First-principles data

Al3Ga2PAs4 in Imm2, at 0.5 GPa
functional: HSE06
lattice constant a: 3.979 Å
lattice constant b: 3.980 Å
lattice constant c: 28.13 Å
density: 4.107 g/cm³
mean distance to the nearest neighbour: 2.431 Å
shortest distance from P to its first shell of neighbours: 2.389 Å

CsLiTe in P4/nmm
functional: PET-OMAD-S (machine-learned potential)
remark: without LO-TO splitting
top optical phonon: 303 cm⁻¹

ordered Mg2In0.5Ga0.5PN4 in Pm
functional: MACE-MPA-0 (machine-learned potential)
energy of formation: -0.78 eV per atom

tetragonal AgGaS2, -1.2% uniaxial strain parallel to [110]
functional: PBEsol
lowest optical phonon at the zone centre (negative if imaginary): 34.53 cm⁻¹

LaYRhGe in Amm2
functional: PBEsol
resistivity at 300 K: 121.2 μΩ cm

rock-salt NaCl in Fm-3m, +1.6% biaxial strain in the (110) plane
functional: QSGW
calculated band gap: 9.26 eV
observed: unstrained NaCl (Fm-3m): band gap 9.0 eV (approximate value)

Sn2PtSSe5 in P3m1
functional: optB86b-vdW
volume: 23.7 Å³ per atom

GaAl2As2Sb in I-4m2
functional: mBJ
mean electron mass: 0.24 electron masses

MoCu2 in Fd-3m
functional: LDA
volume: 12.1 Å³ per atom

Cu2HgPbTe4 in I-42m
functional: optB86b-vdW
density of states within about 0.4 eV of the Fermi level: 0.379 states/eV per atom

SrCuGe in P6_3/mmc
functional: r2SCAN
lattice constant a: 4.165 Å
lattice constant c: 9.340 Å
density: 5.296 g/cm³
mean distance to the nearest neighbour: 2.721 Å

In2GeO in I-42d
functional: LDA
remark: doubtful: it includes the strain energy of another functional's geometry
energy of formation: -0.57 eV per atom

MgPb3S4 in C2/m
functional: PBEsol
remark: doubtful
static permittivity: 61.5

CaNbNO2 in I4cm
functional: HSE06
highest zone-centre vibration of the computed cell: 964.5 cm⁻¹

PbSnSeS in Pmm2, (100) plane strained biaxially by +3%, remaining dimensions unchanged
functional: HSE06
calculated smallest direct gap: 0.275 eV

Ta2O5 in Pmmn, +3% strain along [010], no Poisson relaxation
functional: r2SCAN+rVV10
calculated smallest direct gap: 3.289 eV
observed: unstrained Ta2O5 (Amm2): band gap 4.0 eV (powder, diffuse reflectance)